DFT results

Q: What does r2SCAN give for Ba6In2O (No. 14) (remark: the magnetic order is undecided)?
A: The maximum on-site magnetic moment is 0.02 Bohr magnetons, the saturation magnetic polarisation J_s is 0.03 T and the absolute spin polarisation at the Fermi level is 7 %.

Task: estimate the r2SCAN result for Li3YIn4 (No. 166).
Answer: ρ 5.51 g/cm³, energy relative to competing phases 51 meV/atom, energy of cohesion 2.71 eV/atom and electronic density of states at the Fermi level N(E_F) 0.38 per eV per atom

Experiment gives Cu2ZnGeSe2S2 (alloy, I-4) a band gap of 1.69 eV (film, external quantum efficiency edge).
Task: estimate the HSE06 result for Cu2ZnGeSe2S2 (No. 5).
Answer: theoretical smallest direct gap 1.22 eV

Q: What does Boltzmann equation in r2SCAN+U give for NaGdCu6O8 (No. 200) (remark: without scattering by spins)?
A: The lattice thermal conductivity anisotropy κ_max/κ_min at room temperature (r2SCAN+U, BTE) is 1.00, the smallest principal value of the lattice thermal conductivity tensor at room temperature from the Boltzmann transport equation with r²SCAN+U is 12.44 W/mK and the average lattice thermal conductivity at room temperature from the Boltzmann transport equation with r2SCAN+U is 12.44 W/mK.

Task: estimate the r2SCAN result for barium gadolinium niobate double perovskite (No. 87).
Answer: theoretical smallest direct gap 3.45 eV and theoretical band gap with SOC 3.38 eV

Task: estimate the r2SCAN+rVV10 result for Ca2Ni3O8 (C2/m).
Answer: ρ 4.49 g/cm³, energy relative to competing phases -12 meV/atom and energy of cohesion 4.97 eV/atom

Task: estimate the HSE06 result for CaBe2Te3 (Cc).
Answer: net magnetization 0.00 μB/atom

Q: What does Meep, on r2SCAN with the gap of HSE06 give for TiVO3 (No. 148)?
A: The wire-grid extinction ratio (ER) at λ = 365 nm is 0.7 dB and the wire-grid polarizer transmittance at 365 nm is 85 %.

Q: What does r2SCAN+rVV10 give for YNiGa (No. 62)?
A: The net magnetization is 0.00 μB/atom.

Q: What does r2SCAN with the gap of HSE06, with independent particles give for melilite-type strontium zinc silicate?
A: The film extinction coefficient at 193 nm is 0.02 and the 193 nm refractive index (RI) of the film is 1.88.

Q: What does r2SCAN give for FeCo3Ge (No. 198)?
A: The theoretical bandgap energy is 0.00 eV.

Task: estimate the Meep, on r2SCAN result for Sr2CoO3 (No. 71).
Answer: wire-grid extinction ratio (ER) at λ = 248 nm 10.7 dB and wire-grid polarizer transmittance at 248 nm 60 %